Formula; Space group; Case; Theory; E_f [eV atom⁻¹]; experimental value
rhombohedral SnTiCa2O6; R3; -; r2SCANh; -2.93; -
hexagonal Pd2RbCsF6; P63/mmc; -; r2SCAN+rVV10; -2.12; -
orthorhombic MnCr2B4; Immm; -; DFT (r2SCAN); -0.33; -
cubic GaOs; Pm-3m; nonmagnetic calculation; DFT (PBE); 0.12; -
orthorhombic CuCo2ZrB2; Cmmm; -; DFT (r2SCAN); -0.29; -
tetragonal PdK2Cl6; I4/mmm; -; DFT (r2SCAN); -1.29; PdK2Cl6 (Fm-3m): formation enthalpy -1187 kJ/mol (single crystal, 298 K)
cubic CrMn3O6; Ia-3; -; DFT (r2SCAN); -2.19; -
rhombohedral CrO2; R-3m; -; DFT (r2SCAN); -1.96; CrO2 (P42/mnm): formation enthalpy -582.8 kJ/mol (298 K)
orthorhombic LuLiO2; Pbca; -; DFT (r2SCAN); -3.15; -
GdCoNi3B; Cmmm; -; DFT (r2SCAN); -0.36; -
cubic CaTe; F-43m; -; DFT (r2SCAN); -1.64; CaTe (B1, Fm-3m): formation enthalpy -263.6 kJ/mol (298.15 K)
monoclinic CsPO3; P21/c; -; r2SCAN+rVV10; -2.50; formation enthalpy -1241 kJ/mol (298.15 K, National Bureau of Standards evaluation)
monoclinic ZnB2P2S; Cc; -; r2SCANh; -0.40; -
tetragonal Sn2Ta5Ti; P-4m2; -; DFT (PBE); -0.07; -
tetragonal MnMg3O4; I4/mmm; -; r2SCAN+U; -2.75; -
rhombohedral Pb3P2O8; -; -; DFT (r2SCAN); -2.05; Pb3P2O8 (C2/c): formation enthalpy -2594 kJ/mol (298.15 K)